Calculated properties

HSE06@PBE run on SnGe5Se2Te4 in Cm finished: computed band gap = 0.7 eV
HSE06@PBE run on Sr₃Te₂O₉ in R3̄c, #167 finished: computed band gap = 4.1 eV
GW (G0W0@LDA) run on ZnCdSSe in P3m1, #156, uniaxial [0001] strain of +3.6% finished: computed band gap = 0.9 eV [experimental value: Cd0.5Zn0.5S0.5Se0.5 (wurtzite, P63mc): band gap 2.43 eV (film, 300 K, optical transmission)]
rVV10 run on TaKO₃ in Pm3̄m, #221, uniaxial [111] strain of -4.5% finished: computed band gap = 2.0 eV [experimental value: unstrained TaKO3 (cubic perovskite, Pm-3m): band gap 3.62 eV (286 K, second of two analyses of same data, Faraday effect)]
BLYP run on GaTlK₂Br₆ in Fm3̄m, #225 finished: computed band gap = 1.2 eV
DFT-LDA run on PbSnO₃ in Amm2, #38 finished: computed band gap = 1.4 eV [experimental value: PbSnO3 (Fd-3m): band gap 2.8 eV (powder, UV-vis diffuse reflectance)]
r2SCAN meta-GGA run on Ni₂P in P6̄2m, #189 finished: computed band gap = 0.0 eV [experimental value: band gap 0 eV (metallic, no gap)]
HSE06@PBE run on Al₂GaInO₆ in R3, #146 finished: computed band gap = 4.8 eV
DFT (PBE) run on NiPtGeSi in Pm, #6 finished: computed band gap = 0.0 eV
AM05 run on AlGa₂In₂N₅ in C222₁, #20 finished: computed band gap = 0.8 eV
GW (G0W0@PBE) run on WS₂ in P6₃/mmc, #194, +1.5% strain along the [11̄00] axis, no transverse cell relaxation finished: computed band gap = 1.4 eV [experimental value: unstrained WS2 (2H, P63/mmc): band gap 1.4 eV (bulk, indirect)]
r²SCAN+rVV10 run on AlIn₄P₅ in R3m, #160, uniaxial [0001] strain of -1% finished: computed band gap = 1.5 eV [experimental value: Al0.2In0.8P (P63mc): band gap 1.8 eV (nanostructure, 300 K, broad cathodoluminescence peak assigned to the shell)]
DFT (PBE) run on SrKCO₃F in P6̄m2, #187 finished: computed band gap = 4.1 eV [experimental value: optical gap 6.36 eV (single crystal, UV transmission cut-off wavelength)]
DFT (PBE) run on BiAuSr in P6₃/mmc, #194, (101̄0)-plane biaxial strain: -0.5% finished: computed band gap = 0.0 eV
DFT (PBE) run on ZrSnTe in P4/nmm, on the lattice of ZrGeTe finished: computed band gap = 0.0 eV
GW (G0W0@LDA) run on γ-In2S3 in P-3m1, -2% biaxial strain in the (0001) plane finished: computed band gap = 1.3 eV [experimental value: In2S3 (γ, P-3m1): optical gap 1.88 eV (300 K, As-doped, absorption)]
HSEsol run on Li₂SbNbO₆ in R3̄, #148 finished: computed band gap = 4.1 eV
DFT (PBEsol) run on Al₂AsSb in P3m1, #156, at the lattice parameters of Ga₂AsSb finished: computed band gap = 0.3 eV
HSE06 hybrid DFT run on ZrSe₂, 2D form finished: computed band gap = 1.0 eV
GW (G0W0@PBE) run on wurtzite AlSb, (0001)-plane biaxial strain: +0.75% finished: computed band gap = 1.6 eV [experimental value: unstrained AlSb (phase not stated): band gap 1.6 eV (indirect, conduction minimum at X)]
DFT (PBEsol) run on scrutinyite (PbO₂), (100)-plane biaxial strain: +2% finished: computed band gap = 0.0 eV [experimental value: unstrained PbO2 (β, P42/mnm): optical gap 1.7 eV]
DFT-LDA run on Pb₁₀S₉Se in C2/m, #12, uniaxial [001] strain of +4.5% (remark: doubtful: the cell's symmetry or starting geometry may have kept it from a lower structure) finished: computed band gap = 0.0 eV
DFT (PBE) run on rock-salt NaH finished: computed band gap = 3.8 eV
PBE+D3(BJ) run on HfSSe in P3m1, #156 finished: computed band gap = 0.5 eV